Crystal & Symmetry & Case & Theory & Average volume per atom [Å³ per atom] & expt. \\
\hline
parkerite-type Pd$_3$Bi$_2$Se$_2$ & - & +1.5% [001] uniaxial strain & GGA-PBEsol & 21.4 & - \\
Zr$_2$TaMn$_3$ & P4/mmm & -0.8% [001] uniaxial strain & SevenNet-l3i5 (machine-learned potential) & 16.1 & - \\
C18H10F2N2S4 & P-1 & - & rVV10 & 11.2 & - \\
Sc$_2$FeGa$_4$Ge$_2$ & I4/mmm & - & GGA-PBEsol & 16.7 & - \\
MoGaO$_4$ & Cmmm & - & BEEF-vdW & 10.9 & - \\
Ga$_2$AlNAs$_2$ & P3m1 & - & r²SCAN & 18.8 & - \\
SrCu$_2$O$_3$ & Pmmn & -3% [001] uniaxial strain & PET-OMat-S (machine-learned potential) & 13.3 & - \\
β-As$_2$Te$_3$ & - & - & vdW-DF-C09 & 28.1 & As2Te3 (C2/m): volume 28.25 Å³/atom (diffraction) \\
Hf$_3$ZrS$_5$Te$_3$ & P3m1 & +1.6% isotropic strain within the (0001) plane & r2SCAN+D3(BJ) & 25.9 & - \\
InSb & Cmcm & +1% biaxial strain in the (100) plane & PET-OMat-S (machine-learned potential) & 30.0 & unstrained InSb (F-43m): volume 33.85 Å³/atom (diffraction) \\
V$_4$ZrS$_{10}$ & P-3m1 & - & rev-vdW-DF2 & 17.8 & - \\
Ti$_3$VCo$_4$ & P4/mmm & - & GGA-PBEsol & 12.4 & - \\
BSe & R-3m & pressure: 1 GPa & r2SCAN+D4 & 15.8 & - \\
half-Heusler ZrPdPb & - & - & GGA-PBEsol & 21.8 & - \\
Hf2N2Se & P63/mmc & -1.6% biaxial strain in the (0001) plane & PET-OMat-S (machine-learned potential) & 14.8 & - \\
NbMoAs4 & P2/m & - & PET-OMat-S (machine-learned potential) & 17.9 & - \\
Pt$_3$BiSb$_2$ & Cmcm & - & SOGGA11 & 21.4 & - \\
Ba$_2$AsTaO$_6$ & Fm-3m & - & r²SCAN & 14.3 & - \\
SrMg$_2$Sb$_2$O$_8$ & R-3 & +2.25% isotropic strain within the (0001) plane & PET-MAD-S 1.6 (machine-learned potential) & 13.7 & - \\
InB$_4$N$_2$Sb$_3$ & R3m & - & r2SCAN+rVV10 & 15.2 & - \\
HfMn$_2$Ni$_9$ & I4/mmm & I4/mmm chemical order, 56% hetero-pairs & PET-OMat-S (machine-learned potential) & 11.8 & - \\
Mo & Im-3m & +1.2% uniaxial strain along [001] & r2SCAN+rVV10 & 15.7 & unstrained Mo (Im-3m): volume 15.57 Å³/atom (diffraction) \\
Rb$_2$LiAsF$_6$ & Fm-3m & -1.2% [001] uniaxial strain & r²SCAN & 14.5 & - \\
Y$_2$O$_3$ & Pbcn & - & r²SCAN & 14.1 & Y2O3 (Ia-3): volume 14.87 Å³/atom (diffraction) \\
Ga$_2$Se$_3$ & P6$_1$ & - & PET-OMat-S (machine-learned potential) & 26.4 & Ga2Se3 (Cc): volume 24.56 Å³/atom (diffraction) \\
TaHf$_7$N$_4$ & P3m1 & +1.6% isotropic strain within the (0001) plane & GGA-PBEsol & 15.2 & - \\
CdZnS$_2$ & Amm2 & - & SevenNet-0 (machine-learned potential) & 20.3 & - \\
In$_2$VF$_6$ & C2/m & spins antiparallel between neighbouring (010) planes & GGA-PBEsol & 16.4 & - \\
BaNiSn3 & I4mm & - & r²SCAN & 25.6 & - \\
Cd$_5$S$_3$Se$_2$ & Immm & - & GGA-PBEsol & 20.6 & - \\
CdSnO$_3$ & R-3 & pressure: 10 GPa & HSE & 12.3 & - \\
Mg$_3$ZnSe$_3$Te & Pmm2 & - & GGA-PBEsol & 26.7 & - \\